crystal & space group & system & measured & functional & remark & result \\
\hline
BiSbSe₂ & P3m1 & - & - & PET-OMat-S+D3(BJ) (machine-learned potential) & without LO-TO splitting & highest optical phonon frequency at Γ 186 1/cm \\
indium(II) sulfide & Fm3̄m & - & InS (Pnnm): density = 5.18 g/cm³ & DFT-PBE & - & density 5.318 g/cm^3; ⟨dNN⟩ 2.841 Å; a-axis length 5.682 Å; mean distance between the sulfur site and the 6 closest atoms 2.841 Å \\
BaSrSi₄ & P2/m & - & - & WC & - & formation energy per atom -0.5 eV per atom \\
WMoSe₄ & P6̄m2 & +3% (0001) biaxial strain & - & vdW-DF-cx & - & lowest zone-centre optic mode frequency (negative when imaginary) 25.11 1/cm \\
L12 Pd₃Fe & Pm3̄m & - & saturation moment per atom = 0.975 μB (Cu3Au type (L1_2)) & DFT-PBE & - & magnetic moment 1.1 μ_B/atom \\
Sr₂LuNi₃O₈ & P4/mmm & - & - & DFT (r2SCAN) & - & magnetic moment 0.2 μ_B/atom \\
Li3Pt & Fm-3m & - & - & DFT-PBEsol & - & DOS near EF (about ±0.2 eV) 0.302 states/eV per atom; average Fermi velocity 6.667 10⁵ m/s \\
MnZn3 & Pm-3m & - & - & SevenNet-0 (machine-learned potential) & not the ground state & GH 18.82 GPa; Young's modulus (Voigt–Reuss–Hill average) 51.94 GPa; c11 89.81 GPa; c12 63.54 GPa; c44 23.94 GPa; ν_VRH 0.380 \\
zircon-type scandium orthophosphate & I4₁/amd & - & - & DFT (r2SCAN) & doubtful: it includes the strain energy of another functional's geometry & formation energy per atom -3.2 eV per atom \\
4H-GeC & P63mc & -2% biaxial strain in the (0001) plane & - & DFT (r2SCAN) & - & computed Eg^dir 3.876 eV \\
Ag₂CuIn & P3m1 & at 5 GPa & - & DFT (LDA) & - & average volume per atom 16 Å3/atom \\
Hg2CdSeTe2 & I-4m2 & - & - & DFT-PBE & - & formation energy per atom -0.3 eV per atom \\
Cs₂SnGeBr₆ & P4/m & +2.4% (100) biaxial strain & - & SevenNet-l3i5 (machine-learned potential) & - & average volume per atom 39 Å3/atom \\
Si₃P₄ & P6₃/m & at 2 GPa & - & DFT-PBE & - & a-axis length 9.697 Å; lattice parameter c 3.650 Å; density 2.325 g/cm^3; ⟨dNN⟩ 2.238 Å; minimum first-shell distance around Si 2.237 Å; maximum first-shell Si–neighbour separation r_max 2.245 Å \\
wurtzite carborundum & - & [112̄0] axis strained uniaxially by -2.25% & unstrained SiC (phase not stated): electron mass = 0.6 m_e & GFN1-xTB (tight binding) & - & electron effective mass m* 0.55 mₑ \\
Cs2AgSbBr6 double perovskite & Fm-3m & -3% biaxial strain in the (001) plane & unstrained Cs2AgSbBr6 (double perovskite, Fm-3m): band gap = 1.64 eV (indirect) & HSE06@PBE & - & computed E_gap 1.4 eV \\
Pb2ZrSnO6 & Pmm2 & - & - & DFT-PBEsol & - & computed Eg^dir 2.394 eV \\
LiAuSn & P63/mmc & - & volume = 19.01 Å³/atom (diffraction) & DFT-PBE & - & average volume per atom 20 Å3/atom \\
TiSnS₄ & P3̄m1 & +0.8% (0001) biaxial strain & - & PBEsol0 & - & computed Eg^dir 1.863 eV \\
FePtNi₆ & Pmm2 & -1.5% (001) biaxial strain & - & DFT-PBEsol & - & DOS near EF (about ±0.2 eV) 1.272 states/eV per atom; spin polarization near the Fermi level -71.87 %; largest on-site spin moment 2.965 μB \\
InBN₂ & P3m1 & - & - & GW (G0W0@PBE) & - & computed E_gap 1.7 eV \\
Mn6ZnSnC2 & P4/mmm & +1.2% uniaxial strain along [100] & - & MACE-MPA-0 (machine-learned potential) & - & average volume per atom 12 Å3/atom \\
MgH2O2 & - & sheet & - & DFT-PBE & - & computed E_gap 3.3 eV \\
HfTa₃NbC₅ & Imm2 & -1.5% (001) biaxial strain & - & PET-OMat-S (machine-learned potential) & - & average volume per atom 11 Å3/atom \\
Au₂BiAlO₄ & P3̄m1 & - & - & DFT (r2SCAN) & - & formation energy per atom -1.2 eV per atom \\
Sc₄AlGaN₆ & C2/m & +0.8% (001) biaxial strain & - & DFT-PBEsol & - & maximum first-shell N–neighbour separation r_max 2.324 Å; lattice strain Δd/d0 of the (001) planes -0.346 % \\
Ga₆PAs₂Sb₃ & Pm & - & - & vdW-DF-cx & doubtful: it includes the strain energy of another functional's geometry & formation energy per atom -0.2 eV per atom \\
AlGaP₂ & P4̄m2 & - & - & DFT (LDA) & - & lowest zone-centre optic mode frequency (negative when imaginary) 116.8 1/cm \\
BaTl2 & P63/mmc & - & - & MACE-MPA-0 (machine-learned potential) & - & average volume per atom 35 Å3/atom \\
KCo₂In₉ & P6/mmm & at 1 GPa & - & PET-MAD-S 1.6 (machine-learned potential) & without LO-TO splitting & highest optical phonon frequency at Γ 272 1/cm \\
WMo & Imma & [010] axis strained uniaxially by +1.2% & - & WC & - & DOS near EF (about ±0.2 eV) 0.534 states/eV per atom \\
BaAl₄ & I4/mmm & - & - & revPBE & without LO-TO splitting & highest optical phonon frequency at Γ 327 1/cm \\